formula	space group	system	method	remark	result	expt.
TiP-type MoC	-	-	LAK	-	B$_{0}$ 331 GPa	-
1T-ZrS$_{2}$	P-3m1	on the r2SCAN+rVV10 structure	QSGW with the vertex	-	calculated smallest direct band-gap energy E$_{g}$,dir 2.61 eV	-
PdAg$_{2}$O$_{2}$	Immm	on the r2SCAN structure	DD-RSH-CAM with spin-orbit coupling	-	calculated smallest direct band-gap energy E$_{g}$,dir 2.35 eV	-
InSb	-	-	MACE-MPA-0 (a learned potential that was trained on PBE), at its own relaxed structure and not DFT's	-	ΔE$_{f}$ -0.12 eV/atom	formation enthalpy = -30.5 kJ/mol (298.15 K)
cubic Sc2O3	Ia-3	-	HSE06	-	volume per atom 11.8 Å3/atom	volume = 11.80 Å³/atom (diffraction)
vacancy-ordered double perovskite Rb2SnBr6	Fm-3m	-	LDA	-	ΔE$_{f}$ -1.21 eV/atom	-
Co$_{3}$V	P6$_{3}$/mmc	-	PBE	-	net spin moment 0.00 μB per atom	-
Li$_{2}$SiO$_{3}$	Cmc2$_{1}$	-	PBEsol	-	volume per atom 9.8 Å3/atom	volume = 9.84 Å³/atom (diffraction)
ErCl$_{3}$	C2/m	-	AM05	it relaxed far from the starting structure	volume per atom 49.3 Å3/atom	-
rocksalt BaO	Fm-3m	-	optB88-vdW	-	ΔE$_{f}$ -2.84 eV/atom	formation enthalpy = -553.5 kJ/mol, or -2.868 eV/atom (NaCl type, 298 K)
InNaO$_{2}$	R-3m	-	r2SCAN+D3	-	lattice parameter a 3.229 Å; c 16.192 Å	a = 3.235 Å (rhombohedral delafossite, hexagonal setting)
L21 InMnCu$_{2}$	-	-	r2SCAN	-	Mn spin moment 3.98 Bohr magnetons	-